tetragonal F4PdRa [P4_2/mmc, tetragonal] was studied in r2SCAN+rVV10, where its formation energy equals -2.73 eV per atom.

tetragonal rubidium tetrachloromanganate(II) [I4/mmm, tetragonal] was studied in r2SCAN+U+rVV10 fit to orders, Monte Carlo, where its Néel temperature by the fit to orders equals 49 K. In experiments on it, the Néel temperature is 57 K (roughly, by neutron diffraction).

rhombohedral F6InTl [R-3, rhombohedral] was studied in r2SCAN+rVV10, where its density equals 6.23 g/cm³, its energy above competing phases equals 40 meV/atom and its cohesive energy equals 3.70 eV/atom.

Within r²SCAN, C14 Cr2Ti [P6_3/mmc, hexagonal] is found to have a density of 6.34 g/cm³, an energy above competing phases of 103 meV/atom, a cohesive energy of 3.78 eV/atom and a states at Fermi level of 0.53 per eV per atom.

Within r2SCAN+U+rVV10, K2MoCl6 [C2/m] is found to have a density of 2.75 g/cm³ and an energy above competing phases of -39 meV/atom.

double perovskite AlH6K2Na was studied in AFQMC on cohesion (with the RPA's size correction), where its cohesive energy by AFQMC equals 2.40 eV per atom and its share of the cohesive energy that comes from correlation equals 29 %.

Na2YbHfF8 [I-4] was studied in r²SCAN, where its formation energy equals -3.73 eV per atom.

Within r²SCAN, Rb7Br9 [P2/m] is found to have a formation energy of -1.75 eV per atom.